First-principles data

crystal	symmetry	system	method	remark	result	experiment
Nb3Ga3Si2O13	P-62m, no. 189	-	r2SCAN	-	net spin moment 0.00 Bohr magnetons per atom	-
CaDyS2	Fd-3m	wavelength: 555, thickness: 200	PBEsol, from the optical spectrum	-	Drude plasma frequency 4.64 eV	-
K2HBr5	P2/m, no. 10	-	r2SCAN+rVV10	-	ρ 2.99 g/cm^3; crystal binding energy relative to isolated atoms 2.51 eV per atom	-
Pt2Be3	I4/mmm	-	r2SCAN+rVV10	-	majority-minus-minority spin polarisation of the current 0.0 %; rms Fermi velocity 5.99 10⁵ m/s; minimum plasma energy ħω_p over all directions 4.15 eV; ρ × λ 10.3 10⁻¹⁶ Ω m²; ρλ along the best axis 8.0 10⁻¹⁶ Ω m²; ρλ along the worst axis 23.8 10⁻¹⁶ Ω m²	-
L21 SnNi2Mg	-	-	r2SCAN	-	electron-phonon resistivity at 300 K 8.7 μΩ·cm	-
BiSrBaSb2	Imm2, no. 44	-	isotropic Eliashberg theory in PBEsol	-	isotropic Eliashberg T_c 5.1 K	-
LuHCl	R-3m	-	r2SCAN+rVV10, from the optical spectrum	-	Drude plasma frequency 1.64 eV	-
Rh6ScP4	P-6, no. 174	-	r2SCAN	-	computed band gap 0.00 eV	-
CsBiS2O8	P321, no. 150	-	HSE06	-	computed E_g (direct) 5.93 eV	-
α-zinc chloride	-	-	G₀W₀@r2SCAN	-	smallest vertical quasi-particle gap at the G₀W₀ level with an r²SCAN reference 7.05 eV; ΔE_g (direct minus fundamental, G0W0 from r²SCAN) 0.00 eV	-
Al4Li9	C2/m, no. 12	-	r2SCAN+rVV10	-	majority-minus-minority spin polarisation of the current 0.0 %; rms Fermi velocity 6.95 10⁵ m/s; minimum plasma energy ħω_p over all directions 3.47 eV; ρ × λ 21.6 10⁻¹⁶ Ω m²; ρλ along the best axis 16.3 10⁻¹⁶ Ω m²; ρλ along the worst axis 28.8 10⁻¹⁶ Ω m²	-
RhNaH3	Pm-3m, no. 221	-	r2SCAN	-	ρ 4.97 g/cm^3; formation energy with respect to competing phases -52 meV/atom; crystal binding energy relative to isolated atoms 3.04 eV per atom; electronic density of states at the Fermi level N(E_F) 0.13 per eV per atom	-
InKCl4	Pnna, no. 52	-	r2SCAN	-	ρ 2.63 g/cm^3; formation energy with respect to competing phases 17 meV/atom; crystal binding energy relative to isolated atoms 3.10 eV per atom	-
tetragonal scheelite BVO	I41/a, no. 88	-	r2SCAN	-	m*_DOS,e 4.50 mₑ; lightest principal electron mass 0.96 mₑ; electron effective mass in the heaviest direction 8.22 mₑ; energy separation to the next conduction band at the CBM 0.56 eV; hole density-of-states effective mass 4.50 mₑ; m_h* along the lightest direction 1.13 mₑ	-
Al2ZnCa2Si	P-6m2, no. 187	-	r2SCAN	-	net spin moment 0.00 Bohr magnetons per atom	-
Y3AsS2	Immm	-	PBEsol	-	volume per atom 21.5 Å³/atom	-
Zn3CdN2Cl2	Pc, no. 7	-	TASK	-	computed energy difference ΔE_g between the smallest direct and fundamental band gaps in TASK 0.00 eV	-
GaPdZr	P-62m, no. 189	-	r2SCAN	-	solar absorptance of a flat surface 45 %; plasmonic FOM (−Re ε/Im ε) at 633 nm 0.00; 633 nm reflectivity 57 %; visible light transmission (VLT) at 10 nm film thickness 16 %; polarization-dependent reflectance difference (633 nm) 7 points; mean interband contribution to Im ε between 800 and 2500 nm 27.0	-
anhydrite (calcium sulfate)	-	-	r2SCAN	-	ρ 2.97 g/cm^3; formation energy with respect to competing phases -255 meV/atom; crystal binding energy relative to isolated atoms 5.13 eV per atom	density = 2.98 g/cm³ (anhydrite), cohesive energy = 2887.8 kJ/mol, or 4.9883 eV per atom (298 K, standard enthalpy of atomisation)
PaYH6	Pm-3, no. 200	-	r2SCAN	-	ρ 7.55 g/cm^3; formation energy with respect to competing phases 62 meV/atom; crystal binding energy relative to isolated atoms 3.57 eV per atom; electronic density of states at the Fermi level N(E_F) 0.46 per eV per atom	-
Ca(ClO2)2 (calcium chlorite)	C2/m, no. 12	-	r2SCAN+rVV10	-	wavenumber of the softest optical phonon 53 1/cm; maximum zone-center phonon frequency with LO-TO splitting 893 1/cm; summed width of the hyperbolic frequency windows 284 1/cm; frequency of the softest polar mode 131 1/cm	-
Cu2NaP2	I4/mmm, no. 139	-	r2SCAN	-	ρ 4.73 g/cm^3; formation energy with respect to competing phases -52 meV/atom; crystal binding energy relative to isolated atoms 3.50 eV per atom; electronic density of states at the Fermi level N(E_F) 0.21 per eV per atom	-
SnZrS3	Pnma, no. 62	-	HSE06+D3	-	computed E_g (direct) 1.28 eV; ρ 4.51 g/cm^3; formation energy with respect to competing phases -9 meV/atom	band gap = 1.21 eV (powder, optical measurement), density = 4.302 g/cm³ (orthorhombic, calculated from X-ray cell)
K4HgAs2	R-3m	-	r2SCAN+rVV10 with independent particles and r2SCAN+rVV10's gap, where absorption reaches 1 per μm	by direct transitions alone, 0.71 eV above the indirect gap	photon energy at α = 1 × 10⁴ cm⁻¹ 1.78 eV	-